{"compound": "ordered Si0.5Sn0.5", "space_group": "P-3m1, no. 164", "method": "DFT-PBEsol", "volume [Å^3/atom]": 26}
{"compound": "GeSc2SeTe3", "space_group": "Imm2", "method": "PET-OMat-S (machine-learned potential)", "volume [Å^3/atom]": 28}
{"compound": "BaPbHf2O6", "space_group": "P4/mmm, no. 123", "method": "MACE-MPA-0+D3(BJ) (machine-learned potential)", "volume [Å^3/atom]": 14}
{"compound": "Sc2Nb2AuCu", "space_group": "Cm, no. 8", "system": "(001) plane strained biaxially by -1.5%", "method": "PET-OMAD-S (machine-learned potential)", "volume [Å^3/atom]": 18}
{"compound": "RuFe3C4", "space_group": "R3", "method": "DFT-PBEsol", "volume [Å^3/atom]": 9}
{"compound": "Heusler FeCo2Ge", "space_group": "Fm-3m, no. 225", "method": "DFT (LDA)", "volume [Å^3/atom]": 11}
{"compound": "ordered Mg0.5Zn0.5O", "space_group": "P3m1, no. 156", "system": "under 4 GPa pressure", "method": "rigid-ion Morse (force field)", "volume [Å^3/atom]": 12}
{"compound": "Pb2HfTiO6", "space_group": "P4mm", "system": "+0.8% biaxial strain in the (001) plane", "method": "DFT-PBE", "volume [Å^3/atom]": 14}
{"compound": "Y6InAlN8", "space_group": "C2/m, no. 12", "method": "DFT (LDA)", "volume [Å^3/atom]": 13}
{"compound": "TiO2", "space_group": "P3_221, no. 154", "system": "(0001) plane strained biaxially by -0.8%", "method": "PW91", "volume [Å^3/atom]": 20, "experimental value": "unstrained TiO2 (P42/mnm): volume = 10.39 Å³/atom (300 K, diffraction)"}
{"compound": "Pb3Sn2Se2Te3", "space_group": "I4mm, no. 107", "system": "-3% [110] uniaxial strain", "method": "DFT-PBE", "volume [Å^3/atom]": 32}
{"compound": "Ga2AlN3", "space_group": "I-4m2, no. 119", "method": "CHGNet 0.3.0 (machine-learned potential)", "volume [Å^3/atom]": 11}
{"compound": "Ga5AlP6", "space_group": "P3m1, no. 156", "method": "GFN1-xTB (tight binding)", "volume [Å^3/atom]": 22}
{"compound": "AlB2As3", "space_group": "P3m1, no. 156", "system": "(0001) plane strained biaxially by +0.8%", "method": "r2SCAN+rVV10", "volume [Å^3/atom]": 17}
{"compound": "HgZn2O3", "space_group": "R3, no. 146", "system": "(0001) plane strained biaxially by +1.2%", "method": "SevenNet-0+D3(BJ) (machine-learned potential)", "volume [Å^3/atom]": 14}
{"compound": "Fe3N", "space_group": "P6322", "method": "PET-OMat-S (machine-learned potential)", "volume [Å^3/atom]": 10, "experimental value": "volume = 10.58 Å³/atom (diffraction)"}
{"compound": "Ga3AlSb3As", "space_group": "Amm2, no. 38", "system": "(001) plane strained biaxially by +1.2%", "method": "DFT (LDA)", "volume [Å^3/atom]": 27}
{"compound": "RuCo3Si8", "space_group": "R-3m, no. 166", "system": "(0001) plane strained biaxially by +2.4%", "method": "DFT-PBEsol", "volume [Å^3/atom]": 13}
{"compound": "Sc2O3", "space_group": "R-3c", "method": "PET-OMat-S (machine-learned potential)", "volume [Å^3/atom]": 12, "experimental value": "Sc2O3 (Ia-3): volume = 11.92 Å³/atom (diffraction)"}
{"compound": "NbAs", "space_group": "I4_1md, no. 109", "method": "SevenNet-l3i5 (machine-learned potential)", "volume [Å^3/atom]": 18, "experimental value": "volume = 17.39 Å³/atom (diffraction)"}
{"compound": "Ni", "space_group": "Fm-3m, no. 225", "system": "ferromagnetic", "method": "DFT-PBEsol", "volume [Å^3/atom]": 10, "experimental value": "Ni (Fm-3m): volume = 10.94 Å³/atom (diffraction)"}
{"compound": "SnO", "space_group": "Pmn2_1, no. 31", "method": "PBE+D3(BJ)", "volume [Å^3/atom]": 19, "experimental value": "SnO (P4/nmm): volume = 18.13 Å³/atom (296 K, diffraction)"}
{"compound": "Cd4SSeTe2", "space_group": "Pm, no. 6", "method": "DFT-PBEsol", "volume [Å^3/atom]": 30}
{"compound": "Ta3WO8", "space_group": "Cmmm, no. 65", "method": "PET-OMat-S (machine-learned potential)", "volume [Å^3/atom]": 12}
{"compound": "Hf2ZrS6", "space_group": "R-3, no. 148", "system": "(0001) plane strained biaxially by -1%", "method": "PBE+D3(BJ)", "volume [Å^3/atom]": 21}
{"compound": "α-PbO2-type SnO2", "space_group": "Pbcn", "method": "vdW-DF", "volume [Å^3/atom]": 13, "experimental value": "SnO2 (P42/mnm): volume = 11.91 Å³/atom (diffraction)"}
{"compound": "Co", "space_group": "Fm-3m, no. 225", "method": "DFT-r2SCAN", "volume [Å^3/atom]": 11, "experimental value": "volume = 11.13 Å³/atom (291 K, diffraction)"}
{"compound": "CdSiO3", "space_group": "C2/m, no. 12", "system": "(100) plane strained biaxially by -4.5%", "method": "DFT-PBE", "volume [Å^3/atom]": 14, "experimental value": "unstrained CdSiO3 (P21/c): volume = 12.62 Å³/atom (293 K, diffraction)"}
{"compound": "β-NiAs2", "system": "(001) plane strained biaxially by -0.8%", "method": "DFT-PBEsol", "volume [Å^3/atom]": 16, "experimental value": "unstrained NiAs2 (Pnnm): volume = 16.29 Å³/atom (diffraction)"}
{"compound": "SrBiSbO6", "space_group": "P312, no. 149", "system": "under 10 GPa pressure", "method": "DFT-PBEsol", "volume [Å^3/atom]": 14}
{"compound": "ordered Mg0.75Cd0.25O", "space_group": "Pm-3m, no. 221", "method": "DFT-r2SCAN", "volume [Å^3/atom]": 11}
{"compound": "Ag3PS4", "space_group": "I-42m, no. 121", "method": "BLYP+D3(BJ)", "volume [Å^3/atom]": 22, "experimental value": "Ag3PS4 (Pmn21): volume = 21.32 Å³/atom (diffraction)"}